{"formula": "Cu2 Ge1 Hg1 S2 Se2", "sg": "C2", "xc": "HSE06 hybrid DFT", "calculated smallest direct gap [eV]": 0.76, "bandgap calculated with spin–orbit coupling (SOC) [eV]": 0.74}
{"formula": "Zn5Se4S", "sg": "R3m", "xc": "HSE06 hybrid DFT", "calculated smallest direct gap [eV]": 2.37, "bandgap calculated with spin–orbit coupling (SOC) [eV]": 2.23, "density [g/cm3]": 4.97, "E_compound − E_competing phases [meV/atom]": 8, "experiment": "ZnS0.2Se0.8 (P63mc): band gap = 2.84 eV (nanostructure, UV-vis absorption edge)"}